Computed values

When Cd2Zn3S3Se2 [R3m, No. 160] is calculated with PBE, the electron effective mass is 0.11 m_e. We ran PBEsol on the rubidium manganese telluride Rb2MnTe2 [Ibam, No. 72] (-1.5% biaxial strain parallel to (001)) and found that its largest spin moment on one atom is 4.064 μB, its energy relative to the unstrained cell is 2.492 meV/atom and its mean in-plane stress, positive in tension is -0.603 GPa. When the niobium molybdenum rhenium sulfide NbMo2ReS8 [P-6m2, No. 187] (-0.5% biaxial strain parallel to (0001)) is calculated with PBE+D3(BJ), the density of states within about 0.4 eV of the Fermi level is 0.399 states/eV per atom, the spin polarisation near the Fermi level is 8.80 %, the largest spin moment on one atom is 0.339 μB, the energy relative to the unstrained cell is 0.793 meV/atom and the mean in-plane stress, positive in tension is -1.118 GPa. When ordered Ta0.75Nb0.25C [Pm-3m, No. 221] is calculated with PET-OMat-S (machine-learned potential), the shear modulus (Hill average) is 173.8 GPa, the Young's modulus (Hill average) is 439.5 GPa, the elastic constant C11 is 643.0 GPa, the elastic constant C12 is 144.9 GPa, the elastic constant C44 is 136.1 GPa and the Poisson's ratio (Hill average) is 0.264. When MgZrRuZn [F-43m] is calculated with SevenNet-l3i5 (machine-learned potential), the bulk modulus is 105 GPa. When the calcium magnesium platinum oxide CaMgPt3O8 [R3m, No. 160] is calculated with PBEsol (remark: doubtful: it includes the strain energy of another functional's geometry), the formation energy is -1.4 eV/atom. When AgGaSeS [I212121, No. 24] (-1% biaxial strain parallel to (001)) is calculated with GLLB-SC, the hole mass (harmonic mean over directions) is 0.439 m_e. We ran LDA on ordered CdS0.6Se0.4 [R3m, No. 160] and found that its formation energy is -0.6 eV/atom. When the ruthenium cobalt silicide RuCoSi4 [P4/mmm, No. 123] is calculated with PBE, the lattice constant a is 3.759 Å, the lattice constant c is 5.911 Å, the density is 5.413 g/cm³ and the mean distance to the nearest neighbour is 2.337 Å. We ran PBEsol on the barium strontium titanium oxide BaSr2Ti3O9 [P-3m1, No. 164] (+1.5% biaxial strain parallel to (0001)) (remark: doubtful: the result may have an error that comes from the set-up or the analysis) and found that its electron effective mass is 0.56 m_e. When ordered NbAs0.25P0.75 [C2, No. 5] (under +1.5% shear between [001] and [010]) is calculated with r2SCAN, the energy relative to the unstrained cell is 1.183 meV/atom and the shear stress is 1.579 GPa. We ran PBEsol on intermetallic Sc2V2NiAg [P4/mmm, No. 123] and found that its density of states within about 0.2 eV of the Fermi level is 1.044 states/eV per atom. We ran rigid-ion Morse (force field) on ilmenite-type ZnSnO3 [R-3] (+3% biaxial strain in the (0001) plane) (remark: without LO-TO splitting) and found that its highest zone-center phonon is 726 cm-1. Measurements on unstrained NbO2 (I41/a) find a band gap of 0.88 eV. We ran HSE06 on NbO2 [C2/m] (on the lattice of VO2) and found that its theoretical band gap is 0.0 eV. We ran PBE+D3(BJ) on ordered Li0.5K0.5Br [P4/mmm, No. 123] and found that its theoretical band gap is 3.1 eV. We ran PET-OMat-S (machine-learned potential) on Fe4Ni [C2/m] (-1.5% biaxial strain in the (100) plane) and found that its energy relative to the unstrained cell is 3.922 meV/atom and its mean in-plane stress, positive in tension is -3.688 GPa. When Hf2ZrV2O10 [R3m] is calculated with PBEsol, the formation energy is -3.0 eV/atom. When InBNSb [Cm, No. 8] is calculated with rVV10, the volume is 19 Å³/atom. Measurements on unstrained VB2 (P6/mmm) find a volume of 7.93 Å³/atom (295 K, diffraction). We ran PET-OMat-S (machine-learned potential) on AlB2-type VB2 [P6/mmm] (-0.8% uniaxial strain along [1-100]) and found that its volume is 8 Å³/atom. We ran PBE on the strontium hafnium zirconium oxide Sr2HfZrO6 [C2/m, No. 12] (remark: doubtful: it includes the strain energy of another functional's geometry) and found that its energy relative to the Pmna structure is 0.250 meV/atom. We ran HSE06 on ordered Zr0.75Ti0.25S2 [Amm2, No. 38] (under 1.5 GPa) and found that its theoretical band gap is 1.3 eV. We ran WC on the zirconium titanium platinum silicide ZrTi2PtSi4 [Pm, No. 6] and found that its density of states within about 0.2 eV of the Fermi level is 0.578 states/eV per atom. When GaAlNP [P3m1, No. 156] (under uniaxial strain of -1.2% in the [11-20] direction) is calculated with PBEsol, the volume is 15 Å³/atom. We ran PBE+D3(BJ) on ordered Zr0.5Hf0.5S2 [P-6m2, No. 187] (in the unit cell of ZrMoS4) and found that its theoretical band gap is 0.0 eV.